Calculated properties

Within CHGNet 0.3.0 (machine-learned potential), GaInPSb [Pmm2] ((001)-plane biaxial strain: -2.4%, cell clamped out of plane) (remark: doubtful: it relaxed to a cell whose proportions differ from the given one's by over 8%) is found to have a lowest optical phonon at the zone centre (negative if imaginary) of 51.43 cm⁻¹.

germanium carbide [P3m1] was studied in DFT (PBEsol), where its lowest optical phonon at the zone centre (negative if imaginary) equals 56.96 cm⁻¹, its mean electronic relative permittivity equals 8.079, its long-wavelength refractive index (mean over directions) equals 2.842 and its birefringence (extraordinary less ordinary index) equals 0.038.

scandium mononitride [P63mc] (same cell size and shape as GaN) was studied in DFT (PBE), where its lowest optical phonon at the zone centre (negative if imaginary) equals 126.0 cm⁻¹, its mean electronic relative permittivity equals 6.770, its long-wavelength refractive index (mean over directions) equals 2.602 and its birefringence (extraordinary less ordinary index) equals 0.054. Experiment gives ScN (Fm-3m) an electronic permittivity of 8.3 (film, spectroscopic ellipsometry). Experiment gives unstrained ScN (Fm-3m) a refractive index of 2.46.

Ti2ZrHfO8 [Cm] (uniaxially strained by -3% along [010]) was studied in DFT (PBEsol), where its lowest optical phonon at the zone centre (negative if imaginary) equals 96.65 cm⁻¹, its mean electronic relative permittivity equals 4.897 and its long-wavelength refractive index (mean over directions) equals 2.213.

Within DFT (PBE), trigonal tellurium (under biaxial strain of +1.5% in the (10-10) plane) is found to have a lowest optical phonon at the zone centre (negative if imaginary) of 77.71 cm⁻¹.

B2NP [P-4m2] was studied in DFT (PBE), where its lowest optical phonon at the zone centre (negative if imaginary) equals 412.1 cm⁻¹.

Rb3As5O9 [P31m] was studied in SevenNet-l3i5 (machine-learned potential), where its lowest optical phonon at the zone centre (negative if imaginary) equals 42.00 cm⁻¹.

ZrO2 [P42/nmc] was studied in r2SCAN meta-GGA, where its lowest optical phonon at the zone centre (negative if imaginary) equals 102.9 cm⁻¹, its mean electronic relative permittivity equals 5.075, its long-wavelength refractive index (mean over directions) equals 2.253 and its birefringence (extraordinary less ordinary index) equals -0.130. Experimentally, ZrO2 (P42/nmc) has an electronic permittivity of 4.9 (tetragonal, average over directions). Experimentally, ZrO2 (phase not stated) has a size of the birefringence of 0.07. Experimentally, ZrO2 (tetragonal, P42/nmc) has a refractive index of 2.05 (film, visible region, approximate).

beta-sodium thioantimonate (uniaxially strained by -2% along [111]) was studied in DFT (PBEsol), where its lowest optical phonon at the zone centre (negative if imaginary) equals 56.98 cm⁻¹, its mean electronic relative permittivity equals 5.090 and its long-wavelength refractive index (mean over directions) equals 2.256.

Within DFT (PBEsol), CdNa6Cl8 [Fm-3m] is found to have a lowest optical phonon at the zone centre (negative if imaginary) of 67.74 cm⁻¹, a mean electronic relative permittivity of 2.659, a long-wavelength refractive index (mean over directions) of 1.631 and a birefringence (extraordinary less ordinary index) of 0.000.

Within MACE-MPA-0 (machine-learned potential), ditantalum silicide [I4/mcm] (under biaxial strain of +1% in the (100) plane) is found to have a lowest optical phonon at the zone centre (negative if imaginary) of 86.34 cm⁻¹.

Within MACE-MPA-0 (machine-learned potential), Na2Sb2O3Se [Imm2] is found to have a lowest optical phonon at the zone centre (negative if imaginary) of -322.2 cm⁻¹.

LiSbZr2O6 [C2/m] was studied in MACE-MPA-0 (machine-learned potential), where its lowest optical phonon at the zone centre (negative if imaginary) equals -111.3 cm⁻¹.

Within MACE-MPA-0 (machine-learned potential), Sc2BiTiO6 [R32] is found to have a lowest optical phonon at the zone centre (negative if imaginary) of -285.1 cm⁻¹.

Within PET-OMat-S (machine-learned potential), Nb2Ru3Ag [R-3m] is found to have a lowest optical phonon at the zone centre (negative if imaginary) of -85.23 cm⁻¹.

Hg3MgS2Te2 [P3m1] was studied in DFT (PBE), where its lowest optical phonon at the zone centre (negative if imaginary) equals 17.01 cm⁻¹.